Simulation summary

Q: What does PBE+D3(BJ) give for rhombohedral MgCd3Pb2O8 [#166] (remark: doubtful: it includes the strain energy of another functional's geometry)?
A: The Cd2PbO4–Mg2PbO4 mixing energy (Fd-3m endmembers as reference) is 24.14 meV atom⁻¹.

Task: estimate the rev-vdW-DF2 result for the (100) surface of HfSiO [P4/nmm] (6.5 Å film).
Answer: E_vac − E_F 4.37 eV

Q: What does RPBE give for orthorhombic HfTi4N5 [#71]?
A: The D(E) averaged from about 0.4 eV below to about 0.4 eV above E_F is 0.437 states/eV per atom.

Q: What does MACE-MPA-0 (machine-learned potential) give for triclinic HfGe3Si4O16 [#1]?
A: The Θ_D (elastic) is 324.1 K.

Task: estimate the DFT-PBE result for the (001) facet of tetragonal FeNi2 [#139] (t_film = 15.9 Å).
Answer: D(E) averaged from about 0.2 eV below to about 0.2 eV above E_F 0.884 states/eV per atom, electron spin polarization in an energy window around E_F -61.22 % and highest spin moment of any atom 2.675 Bohr magnetons

Q: What does DFT-PBE give for the (110) surface of inverse Heusler Mn2CoSi [F-43m] (7.9 Å film) (remark: doubtful)?
A: The E_vac − E_F is 4.66 eV.

Task: estimate the DFT-r2SCAN result for rhombohedral PbSnSe2 [#166].
Answer: lattice parameter a 4.312 Å, unit cell dimension c 21.14 Å, ρ_calc 7.078 g/cm^3, mean distance to the closest neighbouring atom 3.034 Å and min. internuclear distance 3.018 Å

Q: What does RPBE give for a neutral missing Ga atom (VGa) in rhombohedral ZnScGaO4 [#160] (28-atom simulation cell)?
A: The total magnetization of the cell is 3 Bohr magnetons and the highest spin moment of any atom is 0.208 Bohr magnetons.

Q: What does DFT-PBE give for the (110) facet of B2 cobalt aluminide [#221] (t_film = 16.1 Å)?
A: The E_vac − E_F is 4.85 eV.

Task: estimate the AM05 result for WC-type niobium nitride.
Answer: D(E) averaged from about 0.2 eV below to about 0.2 eV above E_F 0.118 states/eV per atom

Q: What does DFT-r2SCAN give for the (111) facet of body-centered cubic potassium (t_film = 21.2 Å) (remark: doubtful: the k-mesh, or the interpolation on it, may be too coarse)?
A: The D(E) averaged from about 0.2 eV below to about 0.2 eV above E_F is 0.828 states/eV per atom.

Task: estimate the DFT-HSE06 result for the (10-10) surface of wurtzite CdTe [P63mc] (16.2 Å film).
Answer: theoretical bandgap 1.85 eV
Measurements on CdTe (P63mc) find a band gap of 1.47 eV (film, UV-Vis absorption).

Task: estimate the DFT-r2SCAN result for tetragonal Si2CGe [#115].
Answer: D(E) averaged from about 0.4 eV below to about 0.4 eV above E_F 0.117 states/eV per atom

Task: estimate the DFT-PBEsol result for a neutral Y vacancy in Y2Zr2O7 [Fd-3m] (44-atom cell).
Answer: total magnetization of the cell 2.999 Bohr magnetons and highest spin moment of any atom 0.180 Bohr magnetons

Task: estimate the DFT-PBEsol result for a neutral Zn-on-Cd antisite (site 2 of 2) in MgCd2Zn2S5 [Cm] (30-atom cell).
Answer: average outward displacement of the defect's nearest neighbors -0.163 Å and displacement d_max of the most displaced host atom 0.164 Å

Q: What does SevenNet-0 (machine-learned potential) give for a neutral missing Pd atom (VPd) in orthorhombic PdSeS [#29] (24-site supercell, all Δμ = 0 relative to the elemental phases) (remark: doubtful: it includes the strain energy of another functional's geometry)?
A: The defect formation enthalpy ΔH_f is 1.08 eV.